HfZrO$_{4}$ in Pc, #7, +2.25% biaxial strain in the (010) plane; GLLB-SC; directional harmonic mean hole mass ⟨1/m$_{h}$*⟩⁻¹ 1.507 m0
WSiC2 in P3m1; LAK; V/N 11.7 Å^3/atom
K$_{2}$MnNiF$_{8}$ in P2$_{1}$/c, #14; PBE+U; magnetic moment per atom 0.42 Bohr magnetons per atom
CsCl-type RhMg in Pm-3m; SCAN; average v$_{F}$ 7.272 10⁵ m/s
HfTi$_{4}$N$_{5}$ in I4/m, #87, +2% uniaxial strain along [001]; DFT (PBE); V/N 10.2 Å^3/atom
Ge$_{4}$SSe$_{2}$Te in Cm, #8; DFT-LDA (remark: doubtful: it includes the strain energy of another functional's geometry); total energy with respect to the Pm configuration with 44% unlike-atom pairs 1.250 meV per atom
Ca4BiAs in I4mm, at 0.5 GPa; DFT (PBEsol); softest optical mode frequency at q = 0 (negative if unstable) 71.29 cm^-1
magnetite (Fe$_{3}$O$_{4}$) in Fd$\bar{3}$m, #227, +0.8% biaxial strain in the (001) plane; DFT (PBEsol); magnetic moment per atom 0.57 Bohr magnetons per atom [expt.: unstrained Fe3O4 (Fd-3m): saturation moment per atom = 0.6 μB (0 K)]
fcc Cu; GFN1-xTB (tight binding); isotropic aggregate V$_{P}$ 3.565 km s⁻¹; v$_{t}$ (polycrystal) 1.539 km s⁻¹; Debye temperature (elastic) 215.0 K [expt.: longitudinal speed of sound = 5 km/s (298 K), transverse speed of sound = 2270 m/s (298 K, rolled), Debye temperature = 330 K (single crystal, from elastic constants, from literature single-crystal elastic constants)]
SrZrO$_{3}$ in Pm$\bar{3}$m, #221, at 5 GPa; DFT (PBEsol); ν$_{VRH}$ 0.268; isotropic aggregate V$_{P}$ 7.625 km s⁻¹; v$_{t}$ (polycrystal) 4.292 km s⁻¹; Debye temperature (elastic) 595.0 K [expt.: SrZrO3 (Pnma) at ambient pressure: Poisson's ratio = 0.25]
ScAlN$_{2}$ in P3m1, #156, at 6 GPa; DFT (PBE) (remark: without LO-TO splitting); highest phonon wavenumber at q = 0 (without LO–TO splitting) 680 cm^-1
SnGe$_{3}$ in P$\bar{4}$m2, #115, +2% uniaxial strain along [110], other dimensions held; DFT (PBEsol); DOS within ~0.2 eV of E$_{F}$ 0.065 states/eV per atom; strain-induced change in total energy 2.716 meV per atom; applied uniaxial stress (σ > 0 for tension) 1.821 GPa
CdSnSTe in R3m, #160; DFT (PBEsol); formation energy from the elements -0.35 eV per atom
Mo6C5 in C2/m; DFT (PBE); V/N 11.5 Å^3/atom
Sn3GeO8 in C2/m; DFT (PBE); minimum distance from Sn to its nearest neighbors 2.048 Å; longest Sn bond length in the first coordination shell 2.107 Å
AlGa2Sb3Te9, sheet; DFT (PBEsol) (remark: doubtful); WF 4.96 eV
ZrTi$_{2}$Cr$_{2}$N$_{5}$ in R3m, #160, +1% uniaxial strain along [0001]; DFT (PBE); V/N 9.8 Å^3/atom
cubic GeTe in Fm-3m; DFT-LDA; formation energy from the elements -0.09 eV per atom [expt.: GeTe (R3m): formation enthalpy = -33.5 kJ/mol]
CsLiZnF$_{4}$ in P4/mmm, #123, at 8 GPa; PBE+D3; V/N 14.3 Å^3/atom
Sc$_{2}$O$_{2}$Se in I4/mmm, #139, at 5 GPa; DFT (PBEsol); ΔV/V -4.281 %
rutile WO2 in P42/mnm, -1.2% biaxial strain in the (001) plane; DFT (PBE); calculated energy gap 0.00 eV
eta2-AlCu; DFT (PBE); a 12.10 Å; lattice parameter b 4.098 Å; c lattice constant 6.923 Å; ρ 5.329 g/cc; mean nearest-neighbour (NN) spacing 2.472 Å; interaxial angle β in the conventional cell 124.7 ° [expt.: density = 5.31 g/cm³ (η)]
In$_{4}$TeSe$_{2}$S in P3m1, #156, P3m1 order with 12% unlike pairs; PBE+D3(BJ); V/N 30.0 Å^3/atom
CsGeBr$_{2}$I in Amm2, #38; PBE+D3; average electron effective mass 0.14 m0
SnWO5 in Pm; PET-OMat-S (machine-learned potential) (remark: without LO-TO splitting); highest phonon wavenumber at q = 0 (without LO–TO splitting) 842 cm^-1
HfZrTi$_{4}$N$_{6}$ in C2/m, #12, +2.4% uniaxial strain along [001], other dimensions held; r2SCAN meta-GGA; mean nearest-neighbour (NN) spacing 2.168 Å; minimum distance from Zr to its nearest neighbors 2.252 Å; longest Zr bond length in the first coordination shell 2.267 Å
HfZr$_{3}$N$_{4}$ in Cmmm, #65; r2SCAN meta-GGA; DOS within ~0.2 eV of E$_{F}$ 0.317 states/eV per atom
HfSnSe$_{4}$ in I$\bar{4}$, #82; DFT (PBE); average electron effective mass 0.61 m0
Cd$_{4}$SeTe$_{3}$ in Pmm2, #25; SevenNet-l3i5 (machine-learned potential); relative energy vs. the Pm polymorph -5.94 meV per atom
SnSi$_{3}$C$_{4}$ in P$\bar{4}$3m, #215, -1.2% uniaxial strain along [111]; PBE+D3; strain-induced change in total energy 2.336 meV per atom; applied uniaxial stress (σ > 0 for tension) -5.360 GPa
Mn$_{4}$Ga$_{3}$Al in Pmmm, #47; RPBE; formation energy from the elements -0.19 eV per atom
BeHgZnTe$_{3}$ in Cm, #8; r2SCAN meta-GGA; directional harmonic mean hole mass ⟨1/m$_{h}$*⟩⁻¹ 0.236 m0